Q: What does r²SCAN+rVV10 give for Pt2RhSr3 (space group P63/mcm, No. 193)?
A: The mean atomic volume is 27.0 Å3/atom.

Task: estimate the r2SCAN result for CrLiS2 (space group R3m, No. 160).
Answer: mean atomic volume 16.3 Å3/atom
As measured, CrLiS2 (P-3m1) has a volume of 15.57 Å³/atom (diffraction).

Q: What does r2SCAN give for B2GeNa2O6 (space group R-3m, No. 166)?
A: The mean atomic volume is 10.0 Å3/atom.

Q: What does r2SCAN give for laurionite-type HIOPb?
A: The mean atomic volume is 22.1 Å3/atom.
Experiment gives HIOPb (Pnma) a volume of 21.56 Å³/atom (diffraction).